Computed values

Within r2SCAN+rVV10, tetragonal Cl3RbSr (space group P4/mmm, tetragonal) is found to have a density of 2.96 g/cm³, an energy above competing phases of 114 meV/atom and a cohesive energy of 3.92 eV/atom.

Within DFT (r2SCAN), UW2C2 (space group P-3m1) is found to have a density of 15.95 g/cm³, an energy above competing phases of 107 meV/atom, a cohesive energy of 7.52 eV/atom and a states at Fermi level of 0.53 per eV per atom.

orthorhombic AlPt2 (space group Pnma, orthorhombic) was studied in DFT-PBE, where its energy of formation equals -0.8 eV per atom. Experiment gives AlPt2 (Pmma) a formation enthalpy of -264 kJ/mol, or -0.9121 eV/atom (quoted from the de Boer 1988 and Pretorius 1991 compilations).

Within DFT (r2SCAN), NaYRuH6 (space group F-43m) is found to have a net moment of 0.0 μB per atom.

monoclinic O8Yb2Zr3 (space group C2/m, monoclinic) was studied in DFT (r2SCAN), where its volume equals 14 Å³ per atom.

orthorhombic potassium manganese fluoride (KMnF3) (space group Cmcm, orthorhombic) was studied in r2SCAN+U, where its energy of formation equals -3.0 eV per atom.

Within DFT (r2SCAN), rhombohedral Cs2HfO12W3 (space group R-3m, rhombohedral) is found to have a net moment of 0.0 μB per atom.

Within r2SCANh, monoclinic Li4MgO6Se (space group C2, monoclinic) is found to have a net moment of 0.0 μB per atom.

tetragonal BLiO4Si (space group I-4, tetragonal) was studied in DFT (r2SCAN), where its calculated least direct gap equals 7.90 eV.

KLiCd3S4 (space group I-4m2) was studied in HSEsol, where its calculated band gap equals 1.6 eV.

Within r2SCAN+rVV10, orthorhombic LiSe3Ta (space group Pnma, orthorhombic) (spin polarization neglected) is found to have a density of 5.76 g/cm³ and a cohesive energy of 4.58 eV/atom.

orthorhombic B3Ru2Sc (space group Cmcm, orthorhombic) was studied in DFT-PBE, where its density equals 7.28 g/cm³, its energy above competing phases equals -15 meV/atom, its cohesive energy equals 6.69 eV/atom and its states at Fermi level equals 0.33 per eV per atom.